Simulation summary

Compound	Symmetry	System	Theory	Remark	Result	expt.
GaCo4Y4	C2/m	-	DFT-PBEsol	-	computed band gap 0.0 eV	-
α-AgSbS2	C2/c	-2.4% biaxial strain in the (100) plane	DFT-r2SCAN	-	electron effective mass 0.56 m0	-
Ti2SiSbTe2	P-4m2	-	r2SCAN+rVV10	-	computed band gap 0.0 eV	-
HgCd4STe4	R3m	-	PET-OMAD-S (machine-learned potential)	-	C44 11.63 GPa; Voigt-Reuss-Hill Poisson ratio ν_VRH 0.359; aggregate compressional wave velocity VP 3.113 km s⁻¹; aggregate shear-wave velocity VS 1.462 km s⁻¹; Debye temperature from elastic constants 153.8 K	-
MoCrP2	P-6m2	P-6m2 order with 6% unlike pairs	HSEsol	-	computed band gap 0.0 eV	-
W4MgCa3O16	C2	-	DFT-r2SCAN	doubtful	electron effective mass 3.52 m0	-
GaCu6Sb	Pmm2	-	DFT-PBEsol	-	softest optical mode frequency at q = 0 (negative if unstable) 85.35 cm^-1	-
IBr3	P-1	at 2 GPa	rev-vdW-DF2	-	harmonic average of the effective mass of holes over crystal directions 1.817 m0	-
CuAu-I-type MnPt	-	+0.75% uniaxial strain along [100]	HISS	-	computed band gap 0.0 eV	unstrained MnPt (P4/mmm): band gap = 0 eV (metallic, no gap)
Cr2FeGaN	P4/mmm	+2.4% biaxial strain in the (001) plane	DFT-HSE06	-	net spin moment 1.6 μB/atom	-
CdAlAu4Ca4	Pmmm	-	PET-OMat-S (machine-learned potential)	-	atomic volume 24 A^3/atom	-
C5H9NO6S	P-1	+3% uniaxial strain along [001], other dimensions held	DD-r2SCANH	-	computed lowest direct bandgap 7.095 eV	-
Sr4PBiSe	I4mm	-	MACE-MPA-0+D3(BJ) (machine-learned potential)	-	softest optical mode frequency at q = 0 (negative if unstable) -57.16 cm^-1	-
InIr4Sr2Ge3	P-4m2	-	DFT-HSE06	-	electronic DOS in a window of about ±0.2 eV centered on the Fermi energy 0.355 states/eV per atom	-
Ti2Sr2Sb2OF2	I4/mmm	-	r2SCAN+rVV10	-	electronic DOS in a window of about ±0.2 eV centered on the Fermi energy 0.387 states/eV per atom	-
monoclinic ZrO2	P21/c	+4.5% shear strain between [010] and [100]	DFT-HSE06	doubtful	harmonic average of the effective mass of holes over crystal directions 2.490 m0	-